DFT results

Calculations on Sr2IrH5 in No. 107 with evGW@r2SCAN yield a calculated lowest direct band-gap energy E_dir of 1.811 eV.
With HSE06+D3(BJ), we obtain for SbNS2F6 in No. 12 (under an applied pressure of 1 GPa) a calculated lowest direct band-gap energy E_dir of 3.459 eV.
Calculations on Mg5SSe4 in No. 71 (under an applied pressure of 6 GPa) with DD-RSH-CAM yield a calculated lowest direct band-gap energy E_dir of 3.228 eV.
With AK13, we obtain for Ca3AlO4F in No. 140 a calculated lowest direct band-gap energy E_dir of 5.982 eV.
Calculations on GeGaAsSe in P3m1 (on the lattice of GeGaAsS) with r2SCANh yield a calculated lowest direct band-gap energy E_dir of 1.563 eV.
Calculations on SnGeSi2O8 in No. 65 with PBEsol yield a calculated lowest direct band-gap energy E_dir of 2.485 eV.
With GW (G₀W₀@HSE06), we obtain for In3GaAlN5 in No. 160 (biaxially strained by -3% in the (10-10) plane) a calculated lowest direct band-gap energy E_dir of 1.337 eV.
Calculations on Y3Sc2In2N7 in I4/mmm with HSE12s yield a calculated lowest direct band-gap energy E_dir of 1.449 eV.
Calculations on Ruddlesden-Popper Ba2SnO4 in No. 139 (uniaxial strain ε = -1% along [110]) with HSE06 yield a calculated lowest direct band-gap energy E_dir of 4.735 eV.
With r2SCAN-L, we obtain for Ga3BN2P2 in P-4m2 (on the lattice of Al3BN2P2) a calculated lowest direct band-gap energy E_dir of 0.598 eV.
Calculations on Mg2CdZnTe4 in I-4 with HSE06 yield a calculated lowest direct band-gap energy E_dir of 2.521 eV.
With HSE06, we obtain for LaCuSe2 in No. 12 a calculated lowest direct band-gap energy E_dir of 2.326 eV.
Calculations on 2H-ScCuO2 in No. 194 (under an applied pressure of 5 GPa) with HSEsol yield a calculated lowest direct band-gap energy E_dir of 3.683 eV. Measurements on ScCuO2 (3-layer polytype, R-3m) at ambient pressure find an optical gap of 3.88 eV (powder, UV-vis absorption spectra).
With HSE06+D3(BJ), we obtain for cinnabar-type HgSe in No. 154 (biaxially strained by +3% in the (11-20) plane) a calculated lowest direct band-gap energy E_dir of 1.427 eV, a total energy per atom referenced to zero strain of 8.469 meV/atom and a mean in-plane normal stress in the tension-positive convention of 1.659 GPa. Measurements on unstrained HgSe (F-43m) find a band gap of 0.0 eV (zero-gap material).
With evGW@r2SCAN, we obtain for CdGa4P4Se in No. 160 (uniaxial strain ε = +1% along [0001]) a calculated lowest direct band-gap energy E_dir of 2.347 eV.
Calculations on ScAgSe2 in No. 12 with HSE06 yield a calculated lowest direct band-gap energy E_dir of 2.222 eV.